DFT results

Crystal & Space group & Case & experiment & Method & Remark & net magnetic moment μ [μ_B/atom] \\
\hline
manganese disulphide (MnS2) & #205 & antiferromagnetic order between adjacent (001) planes & - & PBEsol & - & 0.00 \\
spinel copper thiochromite & - & - & saturation moment per atom = 0.71 μB (spinel, approximate value) & r2SCAN & - & 0.73 \\
MnCoOS & #8 & uniaxial [010] strain of +1% & - & PBE & - & 0.00 \\
TiVS4 & #164 & under biaxial strain of -1.6% in the (0001) plane & - & LDA & - & 0.05 \\
Fe3CoPt3Ni5 & Pmmm & - & - & WC & - & 1.24 \\
TiVO4 & #119 & - & - & revTPSS & - & 0.17 \\
VFeCoGe & F-43m & - & VFeCoGe (alloy, Im-3m): saturation moment per atom = 0.4481 μB (100 K, magnetization isotherm to 3 T) & PBEsol & - & 0.48 \\
cubic perovskite BaRuO3 & Pm-3m & -1% uniaxial strain along [111] & unstrained BaRuO3 (3C cubic perovskite, Pm-3m): saturation moment per atom = 0.16 μB & revPBE & doubtful & 0.32 \\
WFeZn2 & #123 & at the lattice parameters of CrFeZn2 & - & WC & - & 0.47 \\
EuCd2Sb2 & #164 & at 6 gigapascals & EuCd2Sb2 (trigonal, P-3m1) at ambient pressure: saturation moment per atom = 1.4 μB (single crystal, in a saturating field, 2 K, isothermal magnetisation) & r2SCAN & - & 1.40 \\
MnZn3SeTe3 & #38 & - & - & BLYP & - & 0.62 \\
KCuVN2 & P-4m2 & - & - & WC & - & 0.17 \\